First-principles data

cubic dimagnesium stannide / r2SCAN+D4 / mean atomic volume 25 A^3/atom; vs expt.: volume 25.73 Å³/atom (diffraction)
Re₂C (space group P6₃/mmc) / DFT (r2SCAN) / mean atomic volume 12 A^3/atom
wolframite-type ferrous tungstate / r2SCAN+D3 (remark: D3 may have made this false) / mean atomic volume 11 A^3/atom; vs expt.: volume 11.25 Å³/atom (diffraction)
protonated trititanate (space group C2/m) / BEEF-vdW / mean atomic volume 12 A^3/atom; vs expt.: volume 11.31 Å³/atom (300 K, diffraction)
CsYHgSe₃ (space group Cmcm) / HSEsol / mean atomic volume 31 A^3/atom; vs expt.: volume 30.65 Å³/atom (153 K, diffraction)
Ba3GeS5 (space group Pnma) / revPBE+D3 / mean atomic volume 27 A^3/atom; vs expt.: volume 27.49 Å³/atom (296 K, diffraction)
alpha-tricadmium diarsenide (space group I4₁/acd) / DFT (r2SCAN) / mean atomic volume 26 A^3/atom; vs expt.: volume 25.36 Å³/atom (100 K, diffraction)
YNiC₂ (space group Amm2) / HSE06+D3 / mean atomic volume 12 A^3/atom
defect chalcopyrite ZnGa2S4 (space group I-4) / hybrid DFT (HSE06) / mean atomic volume 21 A^3/atom
dodecacalcium hepta-aluminate (space group I4̄) / DFT (r2SCAN) / mean atomic volume 15 A^3/atom
γ-CuBr (space group F-43m) / r2SCAN+D3 / mean atomic volume 22 A^3/atom; vs expt.: volume 23.03 Å³/atom (diffraction)
antimony telluride iodide (space group C2/m) / DFT-PBE / mean atomic volume 40 A^3/atom; vs expt.: volume 34.63 Å³/atom (diffraction)